{"compound": "rhombohedral GaYO₃", "space_group": "#161", "method": "MACE-MPA-0 (machine-learned potential)", "average volume per atom [Å³ per atom]": 11.8}
{"compound": "monoclinic BaBiO3", "space_group": "C2/m", "system": "at 6 GPa", "method": "HISS", "average volume per atom [Å³ per atom]": 15.5, "observed": "BaBiO3 (C2/m) at ambient pressure: volume = 16.42 Å³/atom (diffraction)"}
{"compound": "Ba2CoUO6", "space_group": "Fm-3m", "method": "CHGNet 0.3.0 (machine-learned potential)", "average volume per atom [Å³ per atom]": 15.1}
{"compound": "tetragonal Ti₂SiPTe₂", "space_group": "#115", "method": "r²SCAN+rVV10", "average volume per atom [Å³ per atom]": 20.2}
{"compound": "fluorite-type In₂Au", "method": "r2SCAN meta-GGA", "average volume per atom [Å³ per atom]": 23.7, "observed": "volume = 22.91 Å³/atom (diffraction)"}
{"compound": "trigonal WHf₂S₂Se₄", "space_group": "#156", "system": "-2.4% uniaxial strain along [1-100]", "method": "r²SCAN+rVV10", "average volume per atom [Å³ per atom]": 22.9}
{"compound": "tetragonal PdNi₄La₂Si₃", "space_group": "#115", "method": "SevenNet-l3i5 (machine-learned potential)", "average volume per atom [Å³ per atom]": 16.3}
{"compound": "tetragonal IrBaK₂O₄", "space_group": "#119", "method": "SevenNet-0 (machine-learned potential)", "average volume per atom [Å³ per atom]": 18.7}
{"compound": "monoclinic La₆As₂SbBi₃", "space_group": "#12", "system": "+1% biaxial strain in the (010) plane", "method": "DFT (PBEsol)", "average volume per atom [Å³ per atom]": 33.0}
{"compound": "LaNi", "space_group": "Cmcm", "system": "-1% biaxial strain in the (001) plane", "method": "CHGNet 0.3.0 (machine-learned potential)", "average volume per atom [Å³ per atom]": 22.9}
{"compound": "orthorhombic CoPtFeMn", "space_group": "#44", "system": "-1.2% uniaxial strain along [100]", "method": "HSE12s", "remark": "doubtful: it relaxed to a cell whose proportions differ from the given one's by over 8%", "average volume per atom [Å³ per atom]": 14.7}
{"compound": "C2H7N3S2", "space_group": "P-1", "method": "r²SCAN+rVV10", "average volume per atom [Å³ per atom]": 9.6}
{"compound": "trigonal CdLiLaAs₂", "space_group": "#156", "method": "vdW-DF2", "average volume per atom [Å³ per atom]": 26.5}
{"compound": "rhombohedral cadmium sulfide (CdS)", "space_group": "#160", "method": "PET-MAD-S 1.6 (machine-learned potential)", "average volume per atom [Å³ per atom]": 25.4, "observed": "CdS (F-43m): volume = 24.81 Å³/atom (diffraction)"}
{"compound": "tetragonal SnNiCa", "space_group": "#129", "system": "+1% uniaxial strain along [001]", "method": "PET-OMat-S (machine-learned potential)", "average volume per atom [Å³ per atom]": 22.8}
{"compound": "orthorhombic Al₂SiO₅", "space_group": "#58", "system": "at 4 GPa", "method": "rigid-ion Morse (force field)", "average volume per atom [Å³ per atom]": 10.3, "observed": "Al2SiO5 (Pnnm) at ambient pressure: volume = 10.70 Å³/atom (298 K, diffraction)"}